KGaSe2 (I-42d) (constrained to the KInSe2 lattice) was studied in HSE06 hybrid DFT, where its calculated band gap equals 2.43 eV.
Within r2SCAN+D3(BJ), ZnAs2F12 (P-1) (P = 3 GPa) (remark: doubtful) is found to have a hole mass (harmonic mean over directions) of 3.807 m_e.
BeCuGaSe3 (Cc) (+1% biaxial strain in the (001) plane) was studied in HSE06 hybrid DFT, where its calculated band gap equals 2.06 eV.
Within DD-RSH-CAM, CGa4Cl6O (R3m) (at 1 GPa) is found to have a calculated smallest direct gap of 4.749 eV.
Within DFT-LDA, BN (F-43m) (+2% biaxial strain in the (111) plane) (remark: without LO-TO splitting) is found to have a highest zone-center phonon frequency of 1064 cm-1. As measured, unstrained BN (zinc blende, F-43m) has a highest zone-centre phonon of 1055 cm⁻¹ (UV Raman).
TiIr5 (F-43m) was studied in DFT (PBEsol) (remark: without LO-TO splitting), where its highest zone-center phonon frequency equals 310 cm-1.
Within SevenNet-l3i5 (machine-learned potential), Ru2Ir3Ag3 (Pmm2) is found to have a lowest optical phonon at the zone centre (negative if imaginary) of 47.91 cm⁻¹.
Within SCAN+rVV10, ZrNiSb (Cmcm) is found to have a volume of 20.2 Å³/atom.
Within r2SCAN meta-GGA, Cd5Hg3S7Te (Cm) is found to have a formation energy of -0.53 eV/atom.
germanium(II) sulfide (P2_1/m) was studied in M06-SX, where its calculated band gap equals 1.20 eV. As measured, GeS (orthorhombic, Pnma) has a band gap of 1.74 eV (4.2 K).
Mo4Fe (I4/m) was studied in DFT (PBEsol), where its net magnetic moment equals 0.46 μB/atom.
PbHg2Zn3Se6 (Pmm2) (on the lattice of CdHg2Zn3Se6) was studied in Hartree-Fock, where its calculated smallest direct gap equals 6.801 eV.
Within PET-MAD-S 1.6 (machine-learned potential), Pb3Zn3SeTe5 (P3m1) (remark: without LO-TO splitting) is found to have a highest zone-center phonon frequency of 193 cm-1.
Within PET-OMat-S (machine-learned potential), InPd4BiSb2 (Cc) is found to have a formation energy of -0.41 eV/atom.
Within PET-MAD-S 1.6 (machine-learned potential), Nb5Mo3 (P4/mmm) is found to have a formation energy of -0.09 eV/atom.
Within DFT (PBEsol), HfZr4C4O (I4/mmm) is found to have a volume of 12.5 Å³/atom.
Ga3AlPSb3 (Pmm2) was studied in DFT (PBEsol), where its elastic Debye temperature equals 288.8 K.
Within r2SCAN meta-GGA, inverse trirutile WV2O6 ([100] axis strained uniaxially by +1.5%) is found to have a lattice constant c of 8.835 Å, a density of 6.676 g/cm³, a mean distance to the nearest neighbour of 1.939 Å, a shortest distance from O to its first shell of neighbours of 1.928 Å, a longest distance from O to its first shell of neighbours of 2.014 Å and a mean transverse strain of -0.591 %. Experimentally, unstrained WV2O6 (P42/mnm) has a = 4.621, c = 8.886 Å (diffraction). Experimentally, unstrained WV2O6 (trirutile, P42/mnm) has a density of 6.64 g/cm³ (powder, X-ray density).
Within r2SCAN+rVV10, Mn5Pt4Au (P4/mmm) (remark: not the ground state; doubtful) is found to have a spin polarisation near the Fermi level of -14.82 %.
Within r2SCAN+rVV10, Ru4Rh2NiAl7 (C2/m) is found to have a calculated band gap of 0.00 eV.
UPt2Ge2 (P4/nmm) was studied in MS-B86bl, where its density of states within about 0.2 eV of the Fermi level equals 1.235 states/eV per atom, its spin polarisation near the Fermi level equals 57.93 % and its largest spin moment on one atom equals 2.199 μB.
Within DFT (PBEsol), TiNbMo5 (Fmm2) (uniaxial ε_[010] = +1%, ε⊥ = 0) is found to have a calculated band gap of 0.00 eV.
Within rev-vdW-DF2, selenious anhydride (Fm-3m) (remark: doubtful) is found to have an energy relative to the P1 structure of 507.1 meV/atom.
Sr2ScFe3O9 (P-3m1) (on the lattice of Sr2LaFe3O9) was studied in HSE06 hybrid DFT, where its net magnetic moment equals 0.87 μB/atom.